Simulation summary

| Crystal | Symmetry | Case | experiment | Functional | Remark | Result |
|---|---|---|---|---|---|---|
| CaTlSeCl | R3m | - | - | LDA | - | lowest zone-centre optic mode frequency (negative when imaginary) 64.04 cm⁻¹ |
| MnP-type PtGe | - | - | - | r²SCAN | - | maximum distance from Ge to its first-shell neighbors 2.685 Å |
| monoclinic In3GaPSb3 | Pm, No. 6 | +4.5% shear deformation between [001] and [010] | - | SOGGA | - | strain energy per atom 4.739 meV atom⁻¹; shearing stress (τ) 1.128 GPa |
| orthorhombic Ba2GeO4 | Pnma, No. 62 | - | - | PBEsol | - | enthalpy of formation -2.6 eV atom⁻¹ |
| hexagonal AgF3 | P6_322, No. 182 | fixed CuF3 cell | - | r²SCAN | - | lowest zone-centre optic mode frequency (negative when imaginary) 72.75 cm⁻¹ |
| rhombohedral BeHg3TeS3 | R3m, No. 160 | -2.4% axial strain in the [1-100] direction | - | MACE-MPA-0 (machine-learned potential) | without LO-TO splitting | highest Γ-point phonon frequency 452 cm⁻¹ |
| In3GaAl2N6 | P3m1 | +2.4% biaxial strain in the (0001) plane | - | PET-OMAD-S (machine-learned potential) | - | strain energy per atom 13.38 meV atom⁻¹; average in-plane normal stress (+ tensile, − compressive) 6.528 GPa |
| trigonal YHfNbO6 | P-31c, No. 163 | - | - | vdW-DF3-opt1 | - | calculated smallest valence-to-conduction band gap at the same k-point 3.677 eV |
| 1T-Li2NiO2 | - | - | - | PBE0-1/3 | - | maximum atom-resolved spin moment 1.763 Bohr magnetons |
| monoclinic Ag3ZrF7 | Cm, No. 8 | fixed Ag3TiF7 cell | - | PBEsol | - | calculated band-gap energy 1.3 eV |
| orthorhombic V5Fe | Cmmm, No. 65 | - | - | TPSS | - | density of states N(E) averaged over approximately E_F ± 0.2 eV 0.962 states/eV per atom |
| orthorhombic tridymite (SiO2) | C2221 | - | SiO2 (P42/mnm): optical gap = 8.75 eV (single crystal, 290 K, optical absorption threshold) | AM05 | - | calculated smallest valence-to-conduction band gap at the same k-point 5.842 eV |
| HfTaGa | P4/nmm | - | - | r²SCAN+rVV10 | doubtful: it includes the strain energy of another functional's geometry | enthalpy of formation -0.4 eV atom⁻¹ |
| Nb2AuC | R-3m | - | - | LDA | - | cell volume per atom 14 Å^3/atom |
| orthorhombic In2GaBSbP3 | Pmm2, No. 25 | - | - | PBEsol | - | isotropic aggregate V_P 5.106 km s⁻¹; speed of sound (shear waves, polycrystal) 2.875 km s⁻¹; Debye temperature from elastic constants 340.0 K |
| monoclinic Cs2PbZn2Se4 | C2/m, No. 12 | fixed Cs2PbZn2S4 cell | - | r²SCAN | - | lowest zone-centre optic mode frequency (negative when imaginary) 50.16 cm⁻¹; mean high-frequency relative permittivity 6.103; isotropically averaged refractive index n(λ → ∞) 2.470 |